| Crystal | Symmetry | Case | Functional | Remark | ω$_{max}$(Γ) [cm⁻¹] | experimental value |
|---|---|---|---|---|---|---|
| chalcopyrite CdGeP2 | I-42d | -1.5% uniaxial strain along [001] | r²SCAN | without LO-TO splitting | 386 | - |
| TlAlPAs | R3m | - | r²SCAN | without LO-TO splitting | 431 | - |
| trigonal Sn$_{6}$STe$_{5}$ | P$\bar{3}$m1 | - | GGA-PBEsol | without LO-TO splitting | 184 | - |
| trigonal ordered In$_{0.75}$Al$_{0.25}$As | P3m1 | - | LDA | without LO-TO splitting | 352 | - |
| rhombohedral Zn$_{2}$Sc$_{3}$InO$_{8}$ | R$\bar{3}$m | constrained to the Zn$_{2}$Al$_{3}$InO$_{8}$ lattice | GGA-PBEsol | without LO-TO splitting | 761 | - |
| monoclinic bismuth selenide bromide | P2$_{1}$/m | - | LDA | without LO-TO splitting | 186 | BiSeBr (Pnma): highest zone-centre phonon = 180 cm⁻¹ (film, Raman) |
| antiperovskite Sr$_{3}$PbO | - | - | GGA-PBEsol | without LO-TO splitting | 238 | - |
| Cu2CdSnS2Se2 | C2 | - | SOGGA | without LO-TO splitting | 324 | - |